Within LDA, a neutral vacancy on the H sublattice (V_H) in Cs₂NaScH₆ in #225 (40-atom cell, from the pure elements) (remark: doubtful: it includes the strain energy of another functional's geometry) is found to have a formation energy E_f of 1.52 eV.

Within r2SCAN+rVV10, Sn replacing I (Sn_I) in IOF₃ in #19 (12.5% Sn) is found to have a cell spin magnetic moment of 1 μB and a maximum local spin moment of 0.208 μB.

Within MACE-MPA-0 (machine-learned potential), a neutral vacancy on the O sublattice (V_O) (next to 2 Sn) in Ba₄SrSn₃O₁₂ in #229 (40-atom cell, from the pure elements) is found to have a formation energy E_f of -1.12 eV.

S substituting for C in 2H-SiC in P63mc (1 in 18) was studied in r2SCAN, where its a equals 3.105 angstrom, its c-axis length equals 5.094 angstrom, its ⟨d⟩ from the doped site to its 4 NNs equals 2.220 angstrom and its relative variation of the volume per atom equals 2.962 %.

Within r2SCAN, Bi replacing Mo (Bi_Mo) (site 3 of 3) in Mo₇CrN₈ in #156 (1 in 14) is found to have a substitution energy E_sub of 5.94 eV.

ScMnAl in #74 was studied in PBEsol+DMFT, where its maximum dynamically screened moment of a d shell in the paramagnetic state equals 1.476 μB and its instantaneous d-shell moment (maximum over sites) equals 2.467 μB.

Within SevenNet-0+D3(BJ) (machine-learned potential), a neutral P interstitial in Ga4Al2P3As3 in Pm (24-atom cell, from the pure elements) is found to have a formation energy E_f of 2.09 eV.

Within PBEsol, Y₅SiSe₄ in #87 is found to have a DOS within ~0.4 eV of EF of 0.404 states/eV per atom.

Within r2SCAN, Pb replacing Si (Pb_Si) in Nb₅Cu₄Si₄ in #87 (1 in 12) is found to have a DOS within ~0.4 eV of EF of 0.326 states/eV per atom.

The (001) facet of NiCu in #12 (3.8 Å film) was studied in r2SCAN (remark: doubtful: it includes the strain energy of another functional's geometry), where its specific surface energy equals 1.96 J/m2.

TiTeSe₂ in #6 was studied in rev-vdW-DF2, where its DOS within ~0.4 eV of EF equals 0.292 states/eV per atom and its mixing energy relative to TiSe₃ and TiTe₃ in the P21/m structure equals 4.158 meV/atom.

Within PBEsol, ZrRuCoGa in #216 is found to have a νH of 0.306, an isotropic aggregate VP of 5.845 km/s, a polycrystalline shear wave velocity of 3.092 km/s and a θD from the mean sound velocity of 424.4 K.

The (11-20) surface of Nb4B2SnS in P-6m2 (8.2 Å film) was studied in PBEsol, where its workfunction equals 4.04 eV.

A thin (100)-oriented layer of ordered Hf₀.₅Zr₀.₅Zn₂ (about 8 Å thick ({11-20} on the underlying hexagonal axes), with Hg for the outermost Zn) was studied in r2SCAN, where its DOS within ~0.2 eV of EF equals 0.705 states/eV per atom.

L12 LaSn₃ in #221 was studied in PBEsol, where its a equals 4.731 angstrom. Experimentally, it has a = 4.774 Å (quoted from Gambino et al.).

RaNa2SiS4 in I-42m was studied in HSE06, where its median optical transition energy equals 7.764 eV.